Computed values

* tetragonal RbNaS (P4/nmm, No. 129), ε_[001] = -0.5%, uniaxial: r2SCAN volume per atom 28 Å³/atom; vs observed: unstrained RbNaS (P4/nmm): volume = 27.78 Å³/atom (diffraction)
* NiP2 (Pnnm): PET-OMat-S (machine-learned potential) volume per atom 14 Å³/atom; vs observed: NiP2 (C2/c): volume = 14.50 Å³/atom (diffraction)
* tetragonal Hg₂Zn₃S₄Se (I4̄m2, No. 119): r2SCAN volume per atom 23 Å³/atom
* Ca3Al2As4 (C2/c), -2.4% biaxial strain in the (010) plane: r2SCAN volume per atom 23 Å³/atom
* orthorhombic ScSi₂ (Cmcm, No. 63): SG4 volume per atom 16 Å³/atom; vs observed: ScSi2 (P6/mmm): volume = 14.97 Å³/atom (diffraction)
* tetragonal BaCa₄Mg (P4/mmm, No. 123): WC volume per atom 40 Å³/atom
* trigonal Ba₃Se₂Te (P3̄m1, No. 164): PBEsol volume per atom 37 Å³/atom
* rhombohedral In₄NAs₃ (R3m, No. 160), (0001) biaxial strain, ε = -2.4%: PBEsol volume per atom 24 Å³/atom
* C40 VSi2 (P6422): r2SCAN volume per atom 12 Å³/atom; vs observed: volume = 12.82 Å³/atom (diffraction)
* hexagonal MgZnGa (P6₃/mmc, No. 194): HSE06 volume per atom 18 Å³/atom
* cubic Ni₂P (Fm3̄m, No. 225): PET-OMat-S (machine-learned potential) volume per atom 12 Å³/atom; vs observed: Ni2P (P-62m): volume = 11.17 Å³/atom (diffraction)
* monoclinic Sb₂BiPTe₂Se₄ (Cm, No. 8): SCAN+rVV10 volume per atom 29 Å³/atom